CsCl-type TiCo by BLYP -> volume 14 Å³/atom
Pb7Bi4Se13 (space group C2/m) by revPBE -> volume 32 Å³/atom; vs lab value: volume 28.80 Å³/atom (300 K, diffraction)
Ni2NbAl (space group Fm-3m) by rev-vdW-DF2 -> volume 13 Å³/atom
spinel ZnGa2O4 (space group Fd-3m) by DFT-PBE -> volume 11 Å³/atom
Nd2Zr2O7 (space group Fd-3m) by DFT-PBE -> volume 14 Å³/atom; vs lab value: volume 13.86 Å³/atom (diffraction)
Ba2ZnV2O8 (space group P21/c) by LAK -> volume 16 Å³/atom; vs lab value: volume 15.12 Å³/atom (diffraction)
BaNiF4 (space group Cmc21) by r²SCAN+U -> volume 15 Å³/atom; vs lab value: volume 14.59 Å³/atom (296 K, diffraction)
K2S (space group Fm-3m) by revTPSS -> volume 34 Å³/atom; vs lab value: volume 33.65 Å³/atom (diffraction)
L12 Pd3Sn (space group Pm-3m) by DFT-r2SCAN -> volume 16 Å³/atom; vs lab value: volume 15.61 Å³/atom (diffraction)
SnF4 (space group I4/mmm) by r²SCAN0 -> volume 13 Å³/atom; vs lab value: volume 13.01 Å³/atom (diffraction)
α′-Ga2S3 (space group Cc) by vdW-DF3-opt2 -> volume 22 Å³/atom; vs lab value: volume 21.34 Å³/atom (294 K, diffraction)
CsYZnSe3 (space group Cmcm) by DFT (LDA) -> volume 28 Å³/atom; vs lab value: volume 29.82 Å³/atom (153 K, diffraction)
rock salt KF by B3LYP -> volume 20 Å³/atom; vs lab value: volume 19.11 Å³/atom (diffraction)
Ba2Cu3O4Cl2 (space group I4/mmm) by DFT-r2SCAN -> volume 19 Å³/atom; vs lab value: volume 19.10 Å³/atom (diffraction)
Pb5Ge3O11 (space group P3) by HSEsol -> volume 17 Å³/atom; vs lab value: volume 16.76 Å³/atom (diffraction)
Zr5Pb3 (space group P63/mcm) by DFT-r2SCAN -> volume 24 Å³/atom; vs lab value: volume 23.04 Å³/atom (diffraction)
LaNiO2 (space group P4/mmm) by revPBE+D3 -> volume 13 Å³/atom
InBr (space group Cmcm) by rev-vdW-DF2 -> volume 32 Å³/atom; vs lab value: volume 32.67 Å³/atom (diffraction)
Cr3Si (space group Pm-3n) by HSE06+D3 -> volume 14 Å³/atom; vs lab value: volume 11.81 Å³/atom (diffraction)
CuAl2-type FeGe2 by vdW-DF-cx -> volume 14 Å³/atom
tetragonal CsPb2Br5 by optB86b-vdW -> volume 33 Å³/atom
orthorhombic NdFeO3 by r²SCAN0 -> volume 12 Å³/atom; vs lab value: volume 11.82 Å³/atom (293 K, diffraction)
Cu2ZnSiS4 (space group Pmn21) by r²SCAN+D4 -> volume 18 Å³/atom; vs lab value: volume 18.26 Å³/atom (296 K, diffraction)
RbTiO(AsO4) (space group Pna21) by revPBE -> volume 16 Å³/atom; vs lab value: volume 14.89 Å³/atom (295 K, diffraction)
Ca3Fe2Si3O12 (space group Ia-3d) by optB86b-vdW -> volume 11 Å³/atom; vs lab value: volume 10.95 Å³/atom (200 K, diffraction)
Cs4Ge(P2Se6)2 (space group Pca21) by r²SCAN+rVV10 -> volume 32 Å³/atom; vs lab value: volume 32.01 Å³/atom (293 K, diffraction)
Ti2Ga (space group P63/mmc) by MS2 -> volume 16 Å³/atom; vs lab value: volume 16.15 Å³/atom (diffraction)
YCl3 (space group C2/m) by revTPSS -> volume 39 Å³/atom; vs lab value: volume 31.05 Å³/atom (diffraction)
KPb2Cl5 (space group P21/c) by r²SCANh (remark: it relaxed far from the starting structure) -> volume 28 Å³/atom; vs lab value: volume 27.44 Å³/atom (diffraction)
BeI2 (space group I41/acd) by BLYP (remark: it relaxed far from the starting structure) -> volume 45 Å³/atom; vs lab value: volume 33.01 Å³/atom (diffraction)
ZnSe by PET-OMat (a learned potential that was trained on PBE), at its own relaxed structure and not DFT's -> volume 24 Å³/atom; vs lab value: volume 22.76 Å³/atom (diffraction)
CeSn3 (space group Pm-3m) by optB88-vdW -> volume 27 Å³/atom; vs lab value: volume 26.14 Å³/atom (diffraction)